First-principles data

## gallium phosphate in C2/m, lattice parameters set to GaVO4 values
HSE06 results
calculated bandgap: 2.74 eV
measured: unstrained GaPO4 (P3121): band gap 7.1 eV